Computed values

InSbSe3 (space group P21/m) / HSEsol / theoretical band gap: 0.31 eV [experiment: InSbSe3 (Pnma): band gap = 0.92 eV (optical measurement)]
Y3LuO6 (space group P3m1), on the lattice of La3LuO6 / HSE06 hybrid DFT / theoretical band gap: 4.96 eV